When aluminum nitride (P63/mmc) (at 2 GPa) is calculated with rev-vdW-DF2, the lattice constant a is 3.115 Å, the lattice parameter c is 6.828 Å, the theoretical density is 2.373 g/cm3 and the average distance from each atom to its closest neighbor is 1.798 Å. As measured, AlN (P63mc) at ambient pressure has a density of 3.3 g/cm³ (ceramic, AlN > 97%). As measured, AlN (graphite-like (g-AlN), P63/mmc) has a = 3.08 Å (film, few-monolayer epitaxial layer on nitrided Si(111)).
We ran GGA-PBEsol on Nb2Zr2HfN5 (I4mm) (at 5 GPa) and found that its lattice constant a is 3.142 Å, its lattice parameter c is 22.28 Å, its theoretical density is 9.313 g/cm3, its average distance from each atom to its closest neighbor is 2.204 Å, its shortest bond length from Nb to its first coordination sphere is 2.222 Å and its longest center-to-vertex distance in the Nb coordination polyhedron is 2.253 Å.
When Al2GaN3 (C222) (at 5 GPa) is calculated with r²SCAN, the lattice constant a is 4.382 Å, the lattice parameter b is 13.14 Å, the lattice parameter c is 4.374 Å, the theoretical density is 4.370 g/cm3, the average distance from each atom to its closest neighbor is 1.885 Å and the shortest bond length from Ga to its first coordination sphere is 1.935 Å.
When Cd2MnGe (P-42m) is calculated with GGA-PBE, the lattice constant a is 5.972 Å and the lattice parameter c is 8.659 Å.
We ran GGA-PBEsol on MnFe2Pd3Ni6 (Pm) and found that its lattice constant a is 5.139 Å, its lattice parameter b is 3.618 Å, its lattice parameter c is 8.096 Å, its theoretical density is 9.746 g/cm3, its average distance from each atom to its closest neighbor is 2.487 Å and its β angle of the conventional unit cell is 108.5 degrees.
We ran r²SCAN on Al6W2Nb (C222) and found that its lattice constant a is 4.883 Å, its lattice parameter b is 8.456 Å, its lattice parameter c is 6.821 Å, its theoretical density is 7.340 g/cm3 and its average distance from each atom to its closest neighbor is 2.642 Å.
We ran r²SCAN on yttrium orthoaluminate (Imma) (-2.25% uniaxial strain along [100]) and found that its lattice constant a is 5.085 Å, its lattice parameter b is 7.458 Å, its lattice parameter c is 5.261 Å, its theoretical density is 5.456 g/cm3, its average distance from each atom to its closest neighbor is 1.949 Å and its shortest bond length from Al to its first coordination sphere is 1.863 Å. In experiments on unstrained YAlO3 (orthorhombic perovskite, Pnma), the density is 5.35 g/cm³.
We ran r²SCAN on lanthanum yttrium oxide (C2/m) and found that its lattice constant a is 13.58 Å, its lattice parameter b is 3.836 Å, its lattice parameter c is 6.537 Å, its theoretical density is 6.087 g/cm3, its average distance from each atom to its closest neighbor is 2.301 Å and its β angle of the conventional unit cell is 117.9 degrees.
We ran DFT-LDA on CuNiTi2 (P21/m) (+0.75% uniaxial strain along [001]) and found that its lattice constant a is 6.036 Å, its lattice parameter b is 3.006 Å, its lattice parameter c is 6.470 Å, its theoretical density is 6.946 g/cm3, its average distance from each atom to its closest neighbor is 2.474 Å and its shortest bond length from Cu to its first coordination sphere is 2.491 Å.
We ran r²SCAN on cubic SrZrO3 (Pm-3m) and found that its lattice constant a is 4.151 Å, its theoretical density is 5.268 g/cm3 and its average distance from each atom to its closest neighbor is 2.247 Å. When it is measured, a = 4.154 Å (cubic perovskite, high-temperature phase, stable above 1360 K) and the density is 5.48 g/cm³ (cubic perovskite, pycnometry).
When BiCuOTe (P4/nmm) (+0.5% biaxial strain in the (001) plane) is calculated with r²SCAN, the lattice constant a is 4.050 Å, the lattice parameter c is 9.587 Å, the theoretical density is 8.786 g/cm3, the average distance from each atom to its closest neighbor is 2.504 Å, the shortest bond length from Bi to its first coordination sphere is 2.358 Å and the longest center-to-vertex distance in the Bi coordination polyhedron is 2.358 Å. Measurements on unstrained BiCuOTe (P4/nmm) find a = 4.041, c = 9.524 Å.
We ran GGA-PBEsol on CaCr2O4 (Fd-3m) (no spin) and found that its lattice constant a is 8.523 Å, its theoretical density is 4.465 g/cm3 and its average distance from each atom to its closest neighbor is 1.999 Å. Experiment gives CaCr2O4 (phase not stated) a density of 4.8 g/cm³ (pycnometry).
When Ti3Sr4O10 (I4/mmm) is calculated with GGA-PBEsol, the lattice constant a is 3.893 Å, the lattice parameter c is 28.03 Å, the theoretical density is 5.113 g/cm3, the average distance from each atom to its closest neighbor is 2.100 Å, the shortest bond length from O to its first coordination sphere is 1.943 Å and the longest center-to-vertex distance in the O coordination polyhedron is 1.983 Å. As measured, it has a = 3.9, c = 28.1 Å (Ruddlesden-Popper).
When Pb2TiS6 (P-3m1) (+1.5% biaxial strain in the (0001) plane) is calculated with PBE+D3(BJ), the lattice constant a is 3.738 Å, the lattice parameter c is 16.53 Å, the theoretical density is 5.432 g/cm3, the average distance from each atom to its closest neighbor is 2.614 Å, the shortest bond length from Pb to its first coordination sphere is 2.670 Å and the longest center-to-vertex distance in the Pb coordination polyhedron is 2.677 Å.
When a free-standing 2D crystal of ordered W0.5Mo0.5O3 (+2% uniaxial strain in its plane, at right angles to a shortest lattice vector) is calculated with GGA-PBE, the lattice constant a is 3.710 Å, the lattice parameter b is 3.927 Å, the average distance from each atom to its closest neighbor is 1.782 Å, the separation of the outermost nuclei along the surface normal is 6.400 Å, the shortest bond length from O to its first coordination sphere is 1.680 Å and the longest center-to-vertex distance in the O coordination polyhedron is 2.132 Å.
When Sn2HfGeSi2N8 (Cm) (-0.8% uniaxial strain along [001]) is calculated with GGA-PBEsol, the lattice constant a is 10.30 Å, the lattice parameter b is 6.079 Å, the lattice parameter c is 5.956 Å, the theoretical density is 7.084 g/cm3, the average distance from each atom to its closest neighbor is 1.901 Å and the shortest bond length from Hf to its first coordination sphere is 2.080 Å.
We ran GGA-PBE on ideal beta-cristobalite silicon dioxide and found that its lattice constant a is 7.454 Å, its theoretical density is 1.927 g/cm3 and its average distance from each atom to its closest neighbor is 1.614 Å. Experiment gives SiO2 (Fd-3m) a = 7.16 Å (α-cristobalite (cubic), high-temperature cubic form) and a density of 2.2 g/cm³ (β-cristobalite (high), high-temperature phase).
We ran GGA-PBEsol on ZnCoTe2 (R3m) (+3% uniaxial strain along [1-100]) and found that its lattice constant a is 4.216 Å, its lattice parameter c is 20.15 Å, its theoretical density is 6.238 g/cm3, its average distance from each atom to its closest neighbor is 2.508 Å, its shortest bond length from Te to its first coordination sphere is 2.476 Å and its longest center-to-vertex distance in the Te coordination polyhedron is 2.633 Å.
We ran GGA-PBEsol on In2GaSb2Bi (Imm2) (-1.5% uniaxial strain along [001]) and found that its lattice constant a is 4.597 Å, its lattice parameter b is 4.615 Å, its lattice parameter c is 18.96 Å, its theoretical density is 6.207 g/cm3, its average distance from each atom to its closest neighbor is 2.765 Å and its shortest bond length from Ga to its first coordination sphere is 2.701 Å.
When CdSn3S4 (R-3m) is calculated with GGA-PBE, the lattice constant a is 4.085 Å, the lattice parameter c is 39.70 Å, the theoretical density is 5.181 g/cm3 and the average distance from each atom to its closest neighbor is 2.866 Å.
We ran GGA-PBE on ScCuF4 (R-3m) and found that its lattice constant a is 3.738 Å, its lattice parameter c is 18.27 Å, its theoretical density is 4.159 g/cm3 and its average distance from each atom to its closest neighbor is 2.151 Å.
We ran GGA-PBE on CdMg3S2Se2 (P3m1) (at 8 GPa) and found that its lattice constant a is 4.007 Å, its lattice parameter c is 13.02 Å, its theoretical density is 3.739 g/cm3, its average distance from each atom to its closest neighbor is 2.429 Å and its mean distance between the magnesium site and the 4 closest atoms is 2.429 Å.
We ran DFT-LDA on tantalum arsenide (I41md) (-1.5% biaxial strain in the (001) plane) and found that its lattice constant a is 3.358 Å, its lattice parameter c is 11.74 Å, its theoretical density is 12.84 g/cm3, its average distance from each atom to its closest neighbor is 2.570 Å, its shortest bond length from Ta to its first coordination sphere is 2.570 Å and its longest center-to-vertex distance in the Ta coordination polyhedron is 2.574 Å. Measurements on unstrained TaAs (body-centred tetragonal, I41md) find a = 3.437, c = 11.656 Å (earlier structural studies).
We ran GGA-PBEsol on ZnHgFeCr (P4mm) (at 2 GPa) (remark: not the ground state) and found that its lattice constant a is 3.089 Å, its lattice parameter c is 6.058 Å, its theoretical density is 10.74 g/cm3, its average distance from each atom to its closest neighbor is 2.600 Å, its shortest bond length from Fe to its first coordination sphere is 2.528 Å and its longest center-to-vertex distance in the Fe coordination polyhedron is 2.749 Å.